Simulation summary

Task: estimate the BEEF-vdW result for barium manganese zinc germanide (Ba4MnZn3Ge4) (I-42m).
Answer: electronic density of states near the Fermi level (within about 0.4 eV) 0.275 states/eV per atom, spin polarization P close to the Fermi level 9.58 % and largest single-site spin moment (m_max) 3.835 μB

Task: estimate the r²SCAN+rVV10 result for zirconium tin platinum telluride (Zr2SnPtTe8) (P3m1).
Answer: calculated band gap 0.00 eV

Q: What does TPSS give for Cu3Au-type HfIr3 (under +1.5% shear between [001] and [110])?
A: The electronic density of states near the Fermi level (within about 0.2 eV) is 0.684 states/eV per atom and the mean Fermi speed is 4.932 10⁵ m/s.

Task: estimate the r²SCAN result for Nb2WZn (P4/mmm).
Answer: electronic density of states near the Fermi level (within about 0.2 eV) 0.386 states/eV per atom and mean Fermi speed 4.055 10⁵ m/s

Task: estimate the PET-OMat-S (machine-learned potential) result for cadmium gallium sulfide (CdGa2S4) (P-42m).
Answer: C44 26.67 GPa, VRH Poisson's ratio 0.276, longitudinal acoustic velocity (polycrystalline average) 4.372 km/s, isotropic aggregate VS 2.430 km/s and elastic Debye temperature θD 281.7 K
In the lab, CdGa2S4 (phase not stated) shows a Debye temperature of 394 K (100 K, calorimetric, effective value from heat capacity at the stated temperature).

Task: estimate the AM05 result for Mg2SiTe2Se2 (Fmm2).
Answer: harmonic mean of the directional hole effective masses 0.805 m_e

Task: estimate the HSE result for lead hafnium oxide (PbHfO3) (R3m).
Answer: calculated band gap 4.16 eV
As measured, PbHfO3 (perovskite, Pbam) has a band gap of 3.4 eV (optical measurement).

Task: estimate the BLYP result for Pb3Hg2Se2Te3 (R3m).
Answer: calculated band gap 0.00 eV